compound	space group	system	theory	remark	calculated minimum direct band gap [eV]	lab value
ordered In0.5Ga0.5P0.75As0.25	R3m	uniaxial [0001] strain of -1.5%	PBEsol	-	0.276	-
Zr3Si3N8	P-6	-	HSE06	-	3.243	-
ordered Ge0.75Si0.25	P3m1	-0.75% (0001) biaxial strain	LDA	-	0.437	-
H2ZrMoO6	R-3	-	PBE	-	1.875	-
Lu2S3	R-3c	-	r2SCAN	-	3.191	-
ordered Zr0.5Ti0.5O2	I41/a	-	HSE06	-	5.013	Zr0.5Ti0.5O2 (alloy, Pbcn): band gap 3.65 eV (diffuse reflectance at room temperature)
Mg2SnSe6Te	-	2D sheet	r2SCAN+D3(BJ)	-	1.158	-
GaSbSe2Te	-	2D sheet	LDA+SOC	doubtful: the gap is so narrow that the bands may be crossed or inverted	0.369	-
SnS2	-	2D sheet	r2SCAN+SOC	-	2.220	-
ordered Sc0.75In0.25N	R-3m	-	PBE0	-	3.576	-
A-type Y2O3	-	+2% (10-10) biaxial strain	HSE06@PBE	-	6.188	unstrained Y2O3 (Ia-3): band gap 5.5 eV
CaSnZr2O6	P4/mmm	-	HSE06@PBE	-	3.984	-
paraelectric LiNbO3	R-3c	at 10 GPa	PBEsol	-	2.745	LiNbO3 (R3c) at ambient pressure: smallest direct gap 3.9 eV (single crystal, 298 K, direct transition)
wurtzite AlN	P63mc	-	PBE+SOC	-	4.195	band gap 6.2 eV (adamantine, 300 K)
Al2B4N3P3	Amm2	-	HSE06@PBE	-	2.070	-
Ga7P4Sb3	Cm	Cm site ordering, fraction of unlike pairs = 48%	HSE06	-	1.005	-